r²SCAN predicts that RbAl(SO₄)₂ (space group P3̄m1) has a formation energy per atom of -2.03 eV per atom.

Experimentally, ScB2 (P6/mmm) has a formation enthalpy of -307 kJ/mol (298 K, solute-solvent drop calorimetry). r²SCAN gives AlB2-type ScB₂ (space group P6/mmm) a formation energy per atom of -0.90 eV per atom.

Experiment gives TaSi2 (P6222) a formation enthalpy of -28.466 kcal/mol (298 K). r²SCAN predicts that hexagonal TaSi₂ has a formation energy per atom of -0.46 eV per atom.

r2SCAN+rVV10 gives CaHAsO4·2H2O (space group Cc) a formation energy per atom of -1.60 eV per atom.

r²SCAN predicts that H-type La2Si2O7 (space group P-1) has a formation energy per atom of -3.47 eV per atom.

r²SCAN predicts that RbVO₂(SO₄)·3H₂O (space group P2₁) has a formation energy per atom of -1.56 eV per atom.

Experiment gives Mg3N2 (cubic, Ia-3) a formation enthalpy of -461 kJ/mol. r²SCAN predicts that Mg₃N₂ (space group R3̄c) has a formation energy per atom of -0.87 eV per atom.

r²SCAN gives YB₃O₆ (space group Ibam) a formation energy per atom of -2.97 eV per atom.

r²SCAN predicts that SrLaGa₃O₇ (space group Cmm2) has a formation energy per atom of -2.68 eV per atom.

In the lab, Ag3AsO4 (P-43n) shows a formation enthalpy of -634.6 kJ/mol. r²SCAN gives Ag₃AsO₄ (space group R3c) a formation energy per atom of -0.75 eV per atom.

r²SCAN gives BaPr2PdO5 (space group P4/mbm) a formation energy per atom of -2.83 eV per atom.

r²SCAN predicts that RuAsP (space group Pmn21) has a formation energy per atom of -0.56 eV per atom.

r2SCAN+rVV10 predicts that Ba₂NBr (space group R3̄m) has a formation energy per atom of -1.50 eV per atom.

r²SCAN gives Tb₂Cu(SO₄)₂(OH)₄ (space group P2₁/c) a formation energy per atom of -1.98 eV per atom.

r2SCAN+rVV10 predicts that NiAs-type LaI has a formation energy per atom of -1.29 eV per atom.

r²SCAN gives ordered Mg₀.₇₅Cd₀.₁₂₅Zn₀.₁₂₅O (space group P4/mmm) a formation energy per atom of -2.51 eV per atom.